Computed values

Ta₄BTe₈ (Pbam)
functional: r2SCAN+rVV10
bulk modulus: 29 GPa

wurtzite magnesium selenide
functional: r2SCAN+rVV10
bulk modulus: 51 GPa
experimental value: MgSe (Fm-3m): bulk modulus 62.8 GPa (powder, energy-dispersive X-ray diffraction under pressure)

Sc₅Sb₄Se (Immm)
functional: DFT-r2SCAN
bulk modulus: 73 GPa

Zn₃Al₂S₆ (R3)
functional: DFT-r2SCAN
bulk modulus: 54 GPa

Zr₅Cu₆ (Cmmm)
functional: DFT-r2SCAN
bulk modulus: 123 GPa

lapieite (CuNiSbS₃)
functional: DFT-r2SCAN
bulk modulus: 55 GPa

U₂Co₂Al (P4/mbm)
functional: DFT-r2SCAN
bulk modulus: 109 GPa

KAsO₃ (potassium metaarsenate) (P-1)
functional: DFT-r2SCAN
bulk modulus: 23 GPa

Fe₆Ga₅ (C2/m)
functional: DFT-r2SCAN
bulk modulus: 135 GPa

Hf₃Sb (I-4)
functional: DFT-r2SCAN
bulk modulus: 122 GPa

Nb₄C₃ (C2/m)
functional: DFT-r2SCAN
bulk modulus: 248 GPa

Ca₂PtO₄ (I4/mmm)
functional: DFT-r2SCAN
bulk modulus: 152 GPa

ordered Cd₀.₈Zn₀.₂S (R3m)
functional: r2SCAN+rVV10
bulk modulus: 65 GPa

ordered TbSe₀.₅S₀.₅ (R3m)
functional: DFT-r2SCAN
bulk modulus: 92 GPa

Er₄O₄S₃ (Amm2)
functional: r2SCAN+rVV10
bulk modulus: 113 GPa

Pd₁₃Ge₂ (P-1)
functional: r2SCAN+rVV10
bulk modulus: 179 GPa

Zr₂Zn (I4/mmm)
functional: DFT-r2SCAN
bulk modulus: 103 GPa

CaMnSe₂ (R-3m)
functional: DFT-r2SCAN
bulk modulus: 61 GPa

CdAl₄Sb₄S (Cm)
functional: r2SCAN+rVV10
bulk modulus: 56 GPa

HgGeTe (Imm2)
functional: r2SCAN+rVV10
bulk modulus: 44 GPa

LaIr₆B₄ (P6/mmm)
functional: DFT-r2SCAN
bulk modulus: 245 GPa

V2P3O10 (P21/m)
functional: r2SCAN+U
bulk modulus: 123 GPa

Mg4Hg3Ga (P4/mmm)
functional: r2SCAN+rVV10
bulk modulus: 58 GPa

TiGaAl2 (I4/mmm)
functional: DFT-r2SCAN
bulk modulus: 115 GPa